formula	space group	case	measured	theory	remark	V/N [Å^3/atom]
ScZr4Zn	Cmmm	-	-	DFT-PBEsol	-	20.9
MgZnSSe	P63mc	P = 4 GPa	-	DFT (LDA)	-	20.6
beta-erbium dihydride	-	+1% isotropic strain within the (110) plane	unstrained ErH2 (Fm-3m): volume = 11.20 Å³/atom (diffraction)	DFT-PBEsol	-	11.5
Ca4BiTe2Br	I4/mmm	-	-	hybrid DFT (HSE06)	-	32.4
KO2F2	C2/m	-	-	AM05	doubtful: it relaxed to a cell whose proportions differ from the given one's by over 8%	19.1
SbInS3	R3c	-	-	WC	-	24.4
MgGa2Te4	I-4	-	-	DFT (r2SCAN)	-	32.7
Ti2NbSn	P4/mmm	-	-	PET-OMat-S (machine-learned potential)	-	18.4
RbMg4P2As	P4/mmm	-	-	MS1	-	25.5
Mg2Hg2SSeTe2	Cmm2	-	-	DFT (r2SCAN)	-	30.1
LaGa4	I4/mmm	-	-	DFT-PBEsol	-	19.9
LaAlTa2O8	P2/m	-	-	DFT-PBEsol	-	12.2
nitrogen(IV) oxide	P-1	P = 2 GPa	NO2 (P21/c) at ambient pressure: volume = 13.54 Å³/atom (228 K, diffraction)	rVV10	-	11.6
Pb2Sn2S3Se	R3m	-	-	hybrid DFT (HSE06)	-	26.4
Zn2GeSeS3	Cm	-	-	r2SCAN+SOC	-	22.0
La2NiC2	I4/mmm	-	-	HSE12	-	18.7
B6P2AsSb3	P3m1	-	-	AM05	-	15.1
La3SnC	I4mm	-	-	SG4	-	27.4
ordered Sc0.5In0.5N	P2/m	-	-	DFT (LDA)	-	11.6
MgCd2HgSe4	P3m1	-	-	HISS+SOC	-	27.9
BeAl2Te3Se	P1	-1.5% strain applied along the [100] axis	-	PET-MAD-S 1.6 (machine-learned potential)	-	27.3
Ti3Ta	Cmcm	-	-	DFT (r2SCAN)	-	17.4
ordered HgS0.25Se0.75	R3m	-	-	DFT (r2SCAN)	-	28.7
In3NP2	P63mc	-	-	DFT-PBEsol	-	21.9
MAX-phase Ta2GaC	-	+1.2% strain applied along the [1-100] axis	-	MACE-MPA-0 (machine-learned potential)	-	14.5
zinc-blende indium mononitride	-	-	InN (P63mc): volume = 15.39 Å³/atom (diffraction)	PBEsol+D3(BJ)	-	15.1
Ge2BiInSe5	Cm	-	-	DFT (r2SCAN)	-	26.9
Nb3Cu2	I4/mmm	P = 4 GPa	-	DFT-PBEsol	-	15.0
Ga2AlP3	P3m1	-	-	DFT (LDA)	-	20.1
D022 VNi3	I4/mmm	-	volume = 11.31 Å³/atom (diffraction)	TM	-	10.9
W2GaC	Cm	-	-	DFT (r2SCAN)	-	13.1
Mg2SnGeS6	R3	-	-	DFT (r2SCAN)	-	20.1